Simulation summary

Within PET-MAD-S 1.6 (machine-learned potential), Ag2 Cu1 Zn1 in P4mm is found to have a shear modulus (Hill average) of 31.21 GPa, a Young's modulus (Hill average) of 84.46 GPa, an elastic constant C11 of 142.9 GPa, an elastic constant C12 of 63.46 GPa, an elastic constant C13 of 88.53 GPa and an elastic constant C33 of 101.6 GPa.
P2S in P21/m was studied in PET-OMat-S+D3(BJ) (machine-learned potential), where its shear modulus (Hill average) equals 25.11 GPa, its Young's modulus (Hill average) equals 60.29 GPa and its Poisson's ratio (Hill average) equals 0.200.
MgRhZn in I4mm was studied in PET-OMAD-S (machine-learned potential), where its shear modulus (Hill average) equals 49.80 GPa, its Young's modulus (Hill average) equals 127.7 GPa, its elastic constant C11 equals 152.1 GPa, its elastic constant C12 equals 92.96 GPa, its elastic constant C13 equals 78.42 GPa and its elastic constant C33 equals 104.2 GPa.
Experimentally, BAs (F-43m) has a shear modulus of 128 GPa (zincblende, single crystal, averaged), a Young's modulus of 388 GPa (cubic, single crystal), a C11 of 285 GPa (zinc blende, single crystal, surface acoustic waves and picosecond ultrasonics), a C12 of 79.5 GPa (cubic, single crystal, 298 K) and a C44 of 149 GPa (cubic, single crystal, 298 K). Within PET-OMAD-S (machine-learned potential), cubic boron arsenide in F-43m is found to have a shear modulus (Hill average) of 107.7 GPa, a Young's modulus (Hill average) of 254.8 GPa, an elastic constant C11 of 243.3 GPa, an elastic constant C12 of 79.04 GPa, an elastic constant C44 of 129.2 GPa and a highest zone-centre vibration of the computed cell of 727.5 cm⁻¹.
F2 Te1 Th1 in Pmmn was studied in PBEsol, where its shear modulus (Hill average) equals 39.85 GPa, its Young's modulus (Hill average) equals 105.5 GPa, its Poisson's ratio (Hill average) equals 0.324, its longitudinal speed of sound in a polycrystal equals 4.192 km/s and its transverse speed of sound in a polycrystal equals 2.138 km/s.
Hg1 Se1 Te2 Zn2 in Cm was studied in Stillinger-Weber (force field), where its shear modulus (Hill average) equals 21.85 GPa, its Young's modulus (Hill average) equals 58.23 GPa, its Poisson's ratio (Hill average) equals 0.333, its longitudinal speed of sound in a polycrystal equals 3.639 km/s, its transverse speed of sound in a polycrystal equals 1.822 km/s and its elastic Debye temperature equals 200.4 K.
Within PET-OMat-S (machine-learned potential), Au1 Ba1 In2 Si1 in I4mm is found to have a shear modulus (Hill average) of 25.73 GPa, a Young's modulus (Hill average) of 65.94 GPa, an elastic constant C11 of 71.90 GPa, an elastic constant C12 of 31.43 GPa, an elastic constant C13 of 41.28 GPa and an elastic constant C33 of 85.40 GPa.
Ca2 Co1 Ni2 in C2/m was studied in PET-OMat-S (machine-learned potential) (remark: not the ground state), where its shear modulus (Hill average) equals 31.82 GPa, its Young's modulus (Hill average) equals 81.64 GPa, its highest zone-centre vibration of the computed cell equals 254.0 cm⁻¹, its Poisson's ratio (Hill average) equals 0.283, its longitudinal speed of sound in a polycrystal equals 4.747 km/s and its transverse speed of sound in a polycrystal equals 2.612 km/s.
Within PBEsol, Al2 N1 P1 in P3m1 is found to have a shear modulus (Hill average) of 53.81 GPa, a Young's modulus (Hill average) of 140.0 GPa, an elastic constant C11 of 188.3 GPa, an elastic constant C12 of 70.15 GPa, an elastic constant C13 of 78.26 GPa and an elastic constant C33 of 228.6 GPa.
Al1 B2 Ga1 N4 in Pm was studied in PET-OMAD-S (machine-learned potential), where its shear modulus (Hill average) equals 171.3 GPa, its Young's modulus (Hill average) equals 420.5 GPa, its Poisson's ratio (Hill average) equals 0.228, its Vickers hardness (empirical estimate) equals 25.86 GPa, its longitudinal speed of sound in a polycrystal equals 10.48 km/s and its transverse speed of sound in a polycrystal equals 6.228 km/s.
Within PET-MAD-S 1.6 (machine-learned potential), Ag1 La1 Sb1 in P-6m2 is found to have a shear modulus (Hill average) of 26.60 GPa, a Young's modulus (Hill average) of 71.12 GPa, a Poisson's ratio (Hill average) of 0.337, a longitudinal speed of sound in a polycrystal of 3.794 km/s, a transverse speed of sound in a polycrystal of 1.882 km/s and an elastic Debye temperature of 209.2 K.
Mo1 Zr5 in C2/m was studied in PET-OMat-S (machine-learned potential), where its shear modulus (Hill average) equals 24.69 GPa, its Young's modulus (Hill average) equals 67.53 GPa, its Poisson's ratio (Hill average) equals 0.367, its longitudinal speed of sound in a polycrystal equals 4.105 km/s, its transverse speed of sound in a polycrystal equals 1.879 km/s and its elastic Debye temperature equals 225.5 K.
Within MACE-MPA-0 (machine-learned potential), C1 Hf1 N1 V1 in P4/nmm is found to have a shear modulus (Hill average) of 128.0 GPa, a Young's modulus (Hill average) of 329.9 GPa, an elastic constant C11 of 514.0 GPa, an elastic constant C12 of 220.9 GPa, an elastic constant C13 of 132.4 GPa and an elastic constant C33 of 387.1 GPa.
Au1 Ca2 N1 in R-3m was studied in PET-MAD-S 1.6 (machine-learned potential), where its shear modulus (Hill average) equals 32.85 GPa, its Young's modulus (Hill average) equals 83.60 GPa, its elastic constant C11 equals 106.1 GPa, its elastic constant C12 equals 35.49 GPa, its elastic constant C13 equals 37.51 GPa and its elastic constant C33 equals 118.5 GPa.
Au1 Pd7 in Fm-3m was studied in PET-MAD-S 1.6 (machine-learned potential), where its shear modulus (Hill average) equals 37.35 GPa, its Young's modulus (Hill average) equals 104.0 GPa, its elastic constant C11 equals 186.2 GPa, its elastic constant C12 equals 148.0 GPa, its elastic constant C44 equals 58.36 GPa and its Poisson's ratio (Hill average) equals 0.392.
Co1 Ni3 Pd1 Pt1 in R3m was studied in EAM (force field), where its shear modulus (Hill average) equals 73.96 GPa, its Young's modulus (Hill average) equals 197.6 GPa, its highest zone-centre vibration of the computed cell equals 450.1 cm⁻¹, its Poisson's ratio (Hill average) equals 0.336, its longitudinal speed of sound in a polycrystal equals 4.955 km/s and its transverse speed of sound in a polycrystal equals 2.462 km/s.
Within SevenNet-l3i5 (machine-learned potential), Ag4TeSe5 in I4/m is found to have a shear modulus (Hill average) of 14.62 GPa, a Young's modulus (Hill average) of 40.47 GPa, an elastic constant C11 of 79.23 GPa, an elastic constant C12 of 43.77 GPa, an elastic constant C13 of 43.92 GPa and an elastic constant C33 of 104.0 GPa.
Within MACE-MPA-0 (machine-learned potential), Ta2W3Mn in R-3m is found to have a shear modulus (Hill average) of 90.49 GPa, a Young's modulus (Hill average) of 244.3 GPa, an elastic constant C11 of 417.0 GPa, an elastic constant C12 of 222.8 GPa, an elastic constant C13 of 189.1 GPa and an elastic constant C33 of 404.4 GPa.
Within SevenNet-0 (machine-learned potential), TiGa2Al3 in P-4m2 (remark: doubtful: the cell is unstable against strain in DFT) is found to have a shear modulus (Hill average) of 10.29 GPa, a Young's modulus (Hill average) of 29.59 GPa, an elastic constant C11 of 101.7 GPa, an elastic constant C12 of 73.87 GPa, an elastic constant C13 of 59.12 GPa and an elastic constant C33 of 123.4 GPa.
Within Stillinger-Weber (force field), Cd3 S3 Se1 Zn1 in Pm is found to have a shear modulus (Hill average) of 38.11 GPa, a Young's modulus (Hill average) of 95.52 GPa, a Poisson's ratio (Hill average) of 0.253, a longitudinal speed of sound in a polycrystal of 4.827 km/s, a transverse speed of sound in a polycrystal of 2.775 km/s and an elastic Debye temperature of 317.1 K.
Rh1 Ti1 Zr1 in P4/nmm was studied in PET-OMat-S (machine-learned potential), where its shear modulus (Hill average) equals 50.02 GPa, its Young's modulus (Hill average) equals 134.3 GPa, its elastic constant C11 equals 200.8 GPa, its elastic constant C12 equals 110.9 GPa, its elastic constant C13 equals 118.1 GPa and its elastic constant C33 equals 181.5 GPa.
Within PET-OMAD-S (machine-learned potential), Cd1 Pb1 Te2 in R-3m is found to have a shear modulus (Hill average) of 21.13 GPa, a Young's modulus (Hill average) of 54.75 GPa, an elastic constant C11 of 71.15 GPa, an elastic constant C12 of 32.32 GPa, an elastic constant C13 of 31.45 GPa and an elastic constant C33 of 69.47 GPa.
Within PET-OMAD-S (machine-learned potential), Cu1 Mg1 Pd2 in P4/mmm (remark: doubtful: it relaxed to a cell whose proportions differ from the given one's by over 8%) is found to have a shear modulus (Hill average) of 46.37 GPa, a Young's modulus (Hill average) of 124.5 GPa, an elastic constant C11 of 206.0 GPa, an elastic constant C12 of 77.45 GPa, an elastic constant C13 of 123.3 GPa and an elastic constant C33 of 135.9 GPa.
Li2 S5 Sr2 Th1 in C2/m was studied in SG4, where its shear modulus (Hill average) equals 28.85 GPa, its Young's modulus (Hill average) equals 72.77 GPa, its Poisson's ratio (Hill average) equals 0.261, its longitudinal speed of sound in a polycrystal equals 4.552 km/s and its transverse speed of sound in a polycrystal equals 2.588 km/s.
Within PET-OMat-S (machine-learned potential), Hg3SSeTe in Imm2 is found to have a shear modulus (Hill average) of 14.14 GPa, a Young's modulus (Hill average) of 37.98 GPa, a Poisson's ratio (Hill average) of 0.343, a longitudinal speed of sound in a polycrystal of 2.829 km/s, a transverse speed of sound in a polycrystal of 1.383 km/s and an elastic Debye temperature of 146.5 K.
Hf2 N4 Ti1 Zr1 in P2/m was studied in MACE-MPA-0 (machine-learned potential), where its shear modulus (Hill average) equals 135.9 GPa, its Young's modulus (Hill average) equals 348.0 GPa, its Poisson's ratio (Hill average) equals 0.281, its longitudinal speed of sound in a polycrystal equals 6.652 km/s, its transverse speed of sound in a polycrystal equals 3.673 km/s and its elastic Debye temperature equals 541.7 K.
Hf1 O4 Sn1 in Pmn21 was studied in r2SCAN, where its shear modulus (Hill average) equals 97.91 GPa, its Young's modulus (Hill average) equals 253.6 GPa, its Poisson's ratio (Hill average) equals 0.295, its longitudinal speed of sound in a polycrystal equals 5.859 km/s and its transverse speed of sound in a polycrystal equals 3.159 km/s.
Within PBEsol, Al1 As3 B1 In1 in Cm is found to have a shear modulus (Hill average) of 44.62 GPa, a Young's modulus (Hill average) of 112.6 GPa, a Poisson's ratio (Hill average) of 0.261, a Vickers hardness (empirical estimate) of 6.738 GPa and a longitudinal speed of sound in a polycrystal of 5.255 km/s.
Within PBEsol, K1 Sb1 Te2 in R-3m is found to have a shear modulus (Hill average) of 16.48 GPa, a Young's modulus (Hill average) of 41.61 GPa, an elastic constant C11 of 55.04 GPa, an elastic constant C12 of 14.48 GPa and an elastic constant C13 of 19.62 GPa.
Ag1 Cu1 Ti4 Zr6 in I4/mmm was studied in MACE-MPA-0 (machine-learned potential), where its shear modulus (Hill average) equals 30.45 GPa, its Young's modulus (Hill average) equals 83.17 GPa, its highest zone-centre vibration of the computed cell equals 193.5 cm⁻¹, its energy of mixing from Zr3Ti2Ag and Zr3Ti2Cu in the P4/mmm structure equals 13.47 meV/atom, its Poisson's ratio (Hill average) equals 0.366 and its longitudinal speed of sound in a polycrystal equals 4.760 km/s.
Within PET-OMat-S (machine-learned potential), NbCoRuSi2 in I-4m2 is found to have a shear modulus (Hill average) of 87.65 GPa, a Young's modulus (Hill average) of 229.5 GPa, an elastic constant C11 of 305.7 GPa, an elastic constant C12 of 146.1 GPa, an elastic constant C13 of 133.7 GPa and an elastic constant C33 of 367.4 GPa.
Al3 B2 N1 P4 in R3m was studied in PET-MAD-S 1.6 (machine-learned potential), where its shear modulus (Hill average) equals 81.59 GPa, its Young's modulus (Hill average) equals 198.8 GPa, its elastic constant C11 equals 213.6 GPa, its elastic constant C12 equals 47.25 GPa, its elastic constant C13 equals 60.64 GPa and its elastic constant C33 equals 313.6 GPa.